Calculated properties

Sb2O5 (Fdd2), +1% biaxial strain in the (001) plane by r²SCAN (remark: doubtful: two programs disagree under PBEsol) → length of lattice vector c 4.825 Å, perpendicular strain ε_⊥ along the (001) normal -1.688 %
V2S5 (P21/m) by LDA → V/N 18.7 Å3/atom
TiNb2Co (Imm2), on the lattice of TiMo2Co by MACE-MPA-0 (machine-learned potential) (remark: without LO-TO splitting) → highest optical phonon frequency at Γ 281 cm^-1
Ti2MoNi (Fm-3m), on the lattice of Ti2MoAl by GGA-PBEsol → density of states within about 0.2 eV of the Fermi energy 0.584 states/eV per atom, ⟨v_F⟩ 3.120 10⁵ m/s, max. atomic spin moment m_s 0.000 μB, direction-averaged Drude plasma frequency 3.262 eV, orientationally averaged ρλ figure of merit 16.52 10⁻¹⁶ Ω m²
ZnPt2In (Pmm2), +1% biaxial strain in the (010) plane by HSE → V/N 16.3 Å3/atom
PbGe4SSe4 (R3m) by r²SCAN → Debye temperature from elastic constants 218.5 K
RbPBr6 (C2/m), on the lattice of RbPCl6 by HSE (remark: doubtful) → calculated minimum direct band gap 1.614 eV
Mg2SiO4 (Fd-3m), +1.5% uniaxial strain along [111] by LDA → calculated minimum direct band gap 5.207 eV [expt.: unstrained Mg2SiO4 (forsterite, Pnma): band gap = 8.7 eV (300 K, normal-incidence specular reflectance)]
AgAl4 (R-3m), +2% uniaxial strain along [11-20] by EAM (force field) → lowest optical-branch frequency at the BZ center (negative for an imaginary mode) 52.32 cm^-1
CaCdSe2 (R-3m) by GGA-PBEsol → V/N 23.9 Å3/atom
Sc2ZrN3 (Immm) by r²SCAN → lattice parameter a 3.203 Å, lattice constant b 4.516 Å, length of lattice vector c 9.605 Å, ρ 5.334 g/cc, average distance from each atom to its closest neighbor 2.258 Å
HfNbZnIn (P4mm) by HSE (remark: without LO-TO splitting) → highest optical phonon frequency at Γ 220 cm^-1
Co2AlGe (P4/mmm), on the lattice of Co2AlSi by HSE12s (remark: without LO-TO splitting) → highest optical phonon frequency at Γ 376 cm^-1
CdPbSSe (P-6m2) by r2SCAN+rVV10 → directionally averaged hole effective mass (harmonic mean) 0.390 m₀
Cu3In2 (P-3m1), on the lattice of Ag3In2 by HSE → calculated band gap 0.00 eV
Al3NAs2 (I-4m2), -0.75% uniaxial strain along [110] by HSE → calculated band gap 0.93 eV
ordered Ba2.5Sr0.5Zn (I4/mmm) by BEEF-vdW → E_f -0.13 eV per atom
NaK2I3 (P-3m1) by vdW-DF → directionally averaged hole effective mass (harmonic mean) 1.148 m₀
In2AlNAs2 (I-4m2), +1% biaxial strain in the (001) plane by GGA-PBEsol → E_strain 1.320 meV/atom, ⟨σ_∥⟩ (tension positive) 1.005 GPa
RhIn2 (Fm-3m) by r²SCAN → ⟨v_F⟩ 8.927 10⁵ m/s, G_Hill 31.61 GPa, VRH-averaged elastic modulus E 86.31 GPa, direction-averaged Drude plasma frequency 7.263 eV, orientationally averaged ρλ figure of merit 8.994 10⁻¹⁶ Ω m², ν (Hill average) 0.365
CsPbBiI6 (P312) by TASK → calculated minimum direct band gap 3.727 eV
ordered AlTe0.5Se0.25S0.25 (R3m) by rVV10 → electron effective mass m* 0.42 m₀
Nb2Ti2CN3 (P2/m) by SevenNet-0 (machine-learned potential) → E_f -1.19 eV per atom
CoPt2Al4 (R-3m), +2.4% biaxial strain in the (0001) plane by vdW-DF3-opt1 → V/N 15.1 Å3/atom
Zn3Ir (I4/mmm) by HSE → calculated band gap 0.00 eV
Sn2Pb3Si3 (R3m) by LDA → V/N 26.8 Å3/atom
MgPdF6 (Fm-3m) by GGA-PBEsol → ν (Hill average) 0.310, longitudinal wave speed c_L in a polycrystal 5.994 km s⁻¹, isotropic aggregate V_S 3.143 km s⁻¹, Debye temperature from elastic constants 428.6 K
Cu2ZnI4 (I-42m) by GFN1-xTB (tight binding) → incompressibility 20 GPa
matlockite PbFCl by GGA-PBEsol → calculated band gap 3.35 eV [expt.: band gap = 5.2 eV (single crystal, reflection spectroscopy)]
Cs3RbAuBr3 (Amm2) by r²SCAN (remark: doubtful) → directionally averaged hole effective mass (harmonic mean) 3.426 m₀
4H-SiC, +1.6% uniaxial strain along [11-20] by r²SCAN → lattice parameter a 3.082 Å, length of lattice vector c 10.06 Å, ρ 3.188 g/cc, average distance from each atom to its closest neighbor 1.885 Å, shortest Si–neighbor distance in the first coordination shell 1.884 Å, longest Si–X distance (X = first-shell neighbor) 1.899 Å [expt.: unstrained SiC (4-layer polytype, P63mc): density = 3.2 g/cm³ (ceramic, sintered, mixed 4H/6H, powder with 1.69 wt% O); unstrained SiC (4H, P63mc): a = 3.08 Å (may contain about 1 at% Al, X-ray diffraction)]
BePbZn2S4 (I-42m) by HSE → calculated band gap 1.73 eV